| formula | space group | system | method | remark | result | measured |
|---|---|---|---|---|---|---|
| ordered Mg0.25Cd0.25Zn0.5Se | P3m1 | - | SevenNet-l3i5 (machine-learned potential) | without LO-TO splitting | ω_max(Γ) 283 1/cm | - |
| BaSrZr2O6 | P4/mmm | +2% biaxial strain in the (001) plane, other dimensions held | DFT (PBEsol) | - | calculated bandgap 3.05 eV | - |
| V6SiAs | Pm-3 | -0.5% uniaxial strain along [001] | PET-OMAD-S (machine-learned potential) | - | volume per atom 12.6 Å^3/atom | - |
| ordered Ge1.5Si1.5N4 | P-6 | -3% biaxial strain in the (0001) plane, other dimensions held | DFT (PBEsol) | doubtful | direction-averaged hole mass mh (harmonic mean) 1.557 m₀ | - |
| ScGe2SbTe5 | P3m1 | -2.4% biaxial strain in the (0001) plane | DFT-LDA | doubtful: the gap is so narrow that the bands may be crossed or inverted | calculated minimum direct band gap 0.290 eV | - |
| rhombohedral diindium trioxide | - | - | DFT (PBE) | - | calculated bandgap 1.18 eV | optical gap = 3.7 eV (corundum (α)) |
| monoclinic AlNbO4 | C2/m | -1.5% biaxial strain in the (001) plane | SevenNet-l3i5 (machine-learned potential) | - | E_strain 5.780 meV per atom; mean in-plane normal stress in the tension-positive convention -5.194 GPa | - |
| hafnium germanate | Pmmn | - | DFT (PBE) | - | volume per atom 12.3 Å^3/atom | HfGeO4 (I41/a): volume = 10.34 Å³/atom (diffraction) |
| rock-salt silver monochloride | - | - | GLLB-SC | - | direction-averaged hole mass mh (harmonic mean) 0.753 m₀ | - |
| SrZn2N2 | P2/m | -0.8% uniaxial strain along [100] | PET-MAD-S 1.6 (machine-learned potential) | - | volume per atom 14.8 Å^3/atom | - |
| ordered Ge0.75Si0.25 | C2/m | +1.6% biaxial strain in the (100) plane, other dimensions held | GFN1-xTB (tight binding) | - | minimum optical phonon frequency ω_min at the Γ point (imaginary modes negative) 74.33 1/cm | - |
| GaAl2B3N6 | P3m1 | +3% shear strain between [11-20] and [1-100] | DFT (PBEsol) | - | direction-averaged hole mass mh (harmonic mean) 0.711 m₀; E_strain 2.983 meV per atom; σ_shear 3.765 GPa | - |
| ordered Si0.0625Ge0.9375 | P3m1 | +2% biaxial strain in the (0001) plane, other dimensions held | SevenNet-l3i5 (machine-learned potential) | - | E_strain 7.833 meV per atom; mean in-plane normal stress in the tension-positive convention 2.514 GPa | - |
| Nb6SiAs | Pm-3 | - | WC | - | D(E) averaged from about 0.2 eV below to about 0.2 eV above EF 0.980 states/eV per atom | - |
| ordered GaSe0.75S0.25 | P3m1 | -3% biaxial strain in the (0001) plane | rev-vdW-DF2 | - | volume per atom 23.1 Å^3/atom | - |
| Mg5ZnS6 | C2/m | -2% uniaxial strain along [100] | HSE06@PBE | - | calculated bandgap 2.76 eV | - |
| TaVCN | P3m1 | - | DFT-LDA | - | D(E) averaged from about 0.2 eV below to about 0.2 eV above EF 0.648 states/eV per atom; average vF 2.919 10⁵ m/s | - |
| tin(IV) oxide | P3221 | - | HSE06 hybrid DFT | - | calculated minimum direct band gap 3.407 eV | SnO2 (P42/mnm): band gap = 3.7 eV (n-type) |
| Na2SiMoO6 | R-3 | - | LAK | - | calculated minimum direct band gap 1.956 eV | - |
| ordered In0.5Al0.5YN2 | P-4m2 | +1% uniaxial strain along [100], other dimensions held | DFT (PBE) | - | average nearest-neighbor distance ⟨dNN⟩ 2.143 Å; shortest center-to-vertex distance in the Al coordination polyhedron 1.966 Å; first-shell Al bond distance (max.) 1.980 Å | - |
| MoVC2 | Pmma | +0.5% biaxial strain in the (010) plane | PET-MAD-S 1.6 (machine-learned potential) | - | E_strain 1.032 meV per atom; mean in-plane normal stress in the tension-positive convention 3.289 GPa | - |
| ordered PbS0.5Se0.5 | - | 2D sheet | MS2 | doubtful | IP 4.45 eV | - |
| ordered GaP0.5As0.25Sb0.25 | I-4 | +1.6% biaxial strain in the (110) plane | GFN1-xTB (tight binding) | - | volume per atom 24.8 Å^3/atom | - |
| Sr3PbF8 | Pm-3m | - | PBEsol+D3 | - | formation energy per atom -3.88 eV atom⁻¹ | - |
| HfZrTiSe6 | P3m1 | - | DFT (PBE) | doubtful: it includes the strain energy of another functional's geometry | formation energy per atom -0.93 eV atom⁻¹ | - |
| In2AlP3 | Imm2 | - | r2SCAN meta-GGA | - | calculated bandgap 1.82 eV | - |
| La5Pb3 | P63/mcm | - | DFT (PBE) | - | D(E) averaged from about 0.4 eV below to about 0.4 eV above EF 1.091 states/eV per atom | - |
| Hf3SiO8 | Immm | Imm2 order | HSE06 hybrid DFT | doubtful: it includes the strain energy of another functional's geometry | total-energy difference E − E(ordered Immm) -0.001 meV per atom | - |
| MoSn4S10 | P-3m1 | - | rVV10 | - | unit-cell edge length a 3.662 Å; unit cell dimension c 29.14 Å; mass density 4.374 g cm⁻³; average nearest-neighbor distance ⟨dNN⟩ 2.585 Å; shortest center-to-vertex distance in the Sn coordination polyhedron 2.601 Å; first-shell Sn bond distance (max.) 2.602 Å | - |
| ordered AlTe0.25Se0.5S0.25 | P3m1 | - | PBE+D3(BJ) | - | calculated bandgap 0.44 eV | - |
| tetragonal silver gallium disulfide | - | - | CHGNet 0.3.0 (machine-learned potential) | - | volume per atom 22.0 Å^3/atom | volume = 21.30 Å³/atom (diffraction) |
| ZrPtS4 | P2/m | - | PET-MAD-S 1.6+D3(BJ) (machine-learned potential) | - | bulk modulus B0 38 GPa | - |